Computed values

Q: What does hybrid DFT (HSE06) give for Cu$_3$S$_2$Se (R3m)?
A: The volume is 18.3 Å³/atom.

Task: estimate the SevenNet-l3i5 (machine-learned potential) result for SrCu2O2 (I41/amd).
Answer: volume 15.0 Å³/atom

Q: What does DFT (PBEsol) give for PbSiGe6 (I-4) (-2.25% biaxial strain in the (110) plane)?
A: The volume is 23.6 Å³/atom.

Q: What does DFT (PBEsol) give for Ag3SbO4 (C2/c)?
A: The volume is 15.3 Å³/atom.

Task: estimate the hybrid DFT (HSE06) result for Pb8S5SeTe2 (P2/m) (+4.5% uniaxial strain along [001]).
Answer: volume 29.3 Å³/atom

Task: estimate the vdW-DF2 result for Lu (P63/mmc) (+1.5% uniaxial strain along [11-20]).
Answer: volume 30.3 Å³/atom
When unstrained Lu (P63/mmc) is measured, the volume is 29.69 Å³/atom (diffraction).

Q: What does SevenNet-0 (machine-learned potential) give for MnAu5 (Pmmn) (-2.4% biaxial strain in the (100) plane)?
A: The volume is 17.4 Å³/atom.

Q: What does DFT (PBEsol) give for tetragonal Cu$_3$AsS$_4$ (-2.4% biaxial strain in the (100) plane)?
A: The volume is 17.5 Å³/atom.
When unstrained Cu3AsS4 (Pmn21) is measured, the volume is 18.37 Å³/atom (diffraction).

Task: estimate the MACE-MPA-0 (machine-learned potential) result for RuCu$_3$Al$_8$ (C222) (+2.4% biaxial strain in the (010) plane).
Answer: volume 15.6 Å³/atom

Q: What does DFT (PBEsol) give for Al8P5As3 (Amm2) (Amm2 order with 38% unlike pairs)?
A: The volume is 21.4 Å³/atom.

Q: What does DFT (r2SCAN) give for NiAgCu$_2$ (P2/m) (+2% biaxial strain in the (100) plane)?
A: The volume is 13.0 Å³/atom.

Q: What does DFT (PBEsol) give for Mn$_2$Fe$_3$Ni$_5$ (P4/mmm)?
A: The volume is 10.6 Å³/atom.